Crystal; Space group; System; Theory; Remark; Result; experimental value
CoTa8; I4/mmm; -; SevenNet-l3i5 (machine-learned potential); -; "shear modulus (Hill average) 39.33 GPa; Young's modulus (Hill average) 110.9 GPa; elastic constant C11 254.9 GPa; elastic constant C12 184.7 GPa; elastic constant C13 179.5 GPa; elastic constant C33 251.5 GPa"; -
AuCl3; P21/c; +1.5% equibiaxial strain in (001); revPBE0; -; "onset of strong absorption (10 per μm) 3.533 eV; reflectance at 589 nm 13.50 %; refractive index at 589 nm 2.162; extinction coefficient at 589 nm 0.000; refractive index at 193 nm 1.535; extinction coefficient at 193 nm 1.248"; -
MgPb2S4Zn; Pm; -; PBEsol; -; mean electron mass 0.56 electron masses; -
InPtTi6; Pm-3; under 1.5 GPa pressure; HISS; -; volume 16.4 Å³ per atom; -
Ga2MgO4; Pnma; +2.25% shear deformation between [100] and [010]; r2SCAN; -; "energy relative to the unstrained cell 0.867 meV/atom; shear stress 1.290 GPa"; -
AlCoLa2O6; R-3; -; PBEsol; -; "elastic constant C13 127.7 GPa; elastic constant C33 365.9 GPa; elastic constant C44 91.81 GPa; Poisson's ratio (Hill average) 0.363; longitudinal speed of sound in a polycrystal 6.254 km/s; transverse speed of sound in a polycrystal 2.903 km/s"; -
AgNi; Pmma; antiferromagnetic order between adjacent (010) planes; PBEsol; doubtful; "density of states within about 0.4 eV of the Fermi level 1.488 states/eV per atom; largest spin moment on one atom 0.333 μB"; -
PtSn4; P3121; -; r2SCAN; -; volume 24.3 Å³ per atom; PtSn4 (Ccce): volume 23.39 Å³/atom (diffraction)
SbSc5Te4; Immm; -; r2SCAN; -; density of states within about 0.2 eV of the Fermi level 0.677 states/eV per atom; -
Mg3Mn3Se2Te4; Cm; -; HSE06; -; largest spin moment on one atom 4.505 μB; -
Ge2HfO8Zr; P-42m; -; HSE06; -; calculated band gap 2.86 eV; -
Br2Sn; Pnma; uniaxially strained by +1.5% along [001]; LDA; -; calculated band gap 2.23 eV; unstrained Br2Sn (Pnma): band gap 3.4 eV